Compound & Symmetry & measured & Method & Mean atomic volume [Å^3/atom] \\
\hline
ZnSO4 & I-42m & ZnSO4 (Pnma): volume = 11.55 Å³/atom (diffraction) & r2SCAN+rVV10 & 10.9 \\